r²SCAN gives CoMnHf2 in I4mm (remark: doubtful: it includes the strain energy of another functional's geometry) an energy relative to the P4/mmm ordering with 33% unlike pairs of 5.230 meV atom⁻¹.
PBEsol predicts that Pt5CoFe2 in P4/mmm (at the lattice parameters of Fe2CoNi5) has a spin polarization near the Fermi level of -20.66 % and a maximum site-projected spin moment of 2.418 Bohr magnetons.
PET-MAD-S 1.6 (machine-learned potential) gives SrPbO2 in R-3m (at 4 GPa) a G_VRH of 51.72 GPa, a VRH-averaged elastic modulus E of 134.1 GPa, a C11 of 177.1 GPa, a C12 of 72.70 GPa, a C13 of 82.53 GPa and a C33 of 159.1 GPa.
PET-OMAD-S (machine-learned potential) gives PbCsBr3 in Amm2 a structural energy difference relative to the Pnma form of 6.99 meV atom⁻¹.
GFN1-xTB (tight binding) predicts that Ga6N5P in P3m1 (under biaxial strain of +1% in the (0001) plane) has a cell volume per atom of 14.9 Å^3/atom.
SCAN gives ZrHf2CN in R3m (under biaxial strain of -1.5% in the (0001) plane) a cell volume per atom of 14.2 Å^3/atom.
r²SCAN gives WAl5 in P6322 (-0.8% uniaxial strain along [0001]) a cell volume per atom of 15.0 Å^3/atom.
HSE06 gives CuCsI3 in P63/mmc a calculated bandgap of 0.00 eV.
r²SCAN gives ThCo3 in R-3m a magnetic moment of 0.70 Bohr magnetons per atom.
PBE gives MgAg4Sn in F-43m an enthalpy of formation of -0.05 eV/atom.
PBEsol predicts that VMnNP in Cc has a minimum first-shell distance around V of 1.968 Å and a distance from V to its farthest first-shell neighbor of 2.098 Å.
PBE predicts that Fe10Cr2Er in Immm has a unit-cell parameter a of 4.659 Å, a lattice parameter b of 8.317 Å and a cell parameter along the c axis of 8.407 Å.
PBEsol predicts that SnZrSr2O6 in P4/mmm (remark: doubtful: it includes the strain energy of another functional's geometry) has an enthalpy of formation of -2.77 eV/atom.
PBEsol gives TiBiFe2O6 in R3 (+2% biaxial strain in the (0001) plane) a cell volume per atom of 11.4 Å^3/atom.
PBE0 predicts that ZrLi2TeO6 in R3 (under biaxial strain of +1.6% in the (0001) plane) has a calculated direct gap E_g,dir of 5.584 eV.
PET-OMat-S (machine-learned potential) gives BaMg14Ga in Amm2 (+1% biaxial strain in the (010) plane) a ΔE vs. the undeformed cell of 0.854 meV atom⁻¹ and an average in-plane stress (σ_xx + σ_yy)/2 (tensile > 0) of 0.551 GPa.
As measured, BaS (Fm-3m) has a volume of 32.58 Å³/atom (diffraction). r²SCAN predicts that rock-salt BaS has a cell volume per atom of 33.6 Å^3/atom.
PBE gives BaSrF2Cl2 in Imma (+1% uniaxial strain along [010], other dimensions held) a direction-averaged hole mass m_h (harmonic mean) of 1.581 m_0, a ΔE vs. the undeformed cell of 0.275 meV atom⁻¹ and an axial stress under uniaxial loading (tensile positive) of 0.670 GPa.
PBEsol gives CoNiGe2 in Pmn21 a N(E) within ~0.2 eV of E_F of 0.368 states/eV per atom.
GW (G0W0 from PBE) predicts that InAl2P3 in P3m1 (on the lattice of InAl2As3) has a calculated bandgap of 1.68 eV.
PET-OMat-S (machine-learned potential) gives ordered NaAgSe0.5Te0.5 in P4mm an enthalpy of formation of -0.58 eV/atom.
PBEsol predicts that Al10MoNb in R-3 (ε_[0001] = -1%, uniaxial) has a N(E) within ~0.4 eV of E_F of 0.216 states/eV per atom, a ΔE vs. the undeformed cell of 1.226 meV atom⁻¹ and an axial stress under uniaxial loading (tensile positive) of -2.499 GPa.
PBE gives InSc3O6 in Cm (+3.6% biaxial strain in the (010) plane) a ΔE vs. the undeformed cell of 27.41 meV atom⁻¹ and an average in-plane stress (σ_xx + σ_yy)/2 (tensile > 0) of 9.585 GPa.
PET-OMAD-S (machine-learned potential) gives SnTaSr2O6 in P4/mmm (2.5 GPa) a cell volume per atom of 13.1 Å^3/atom.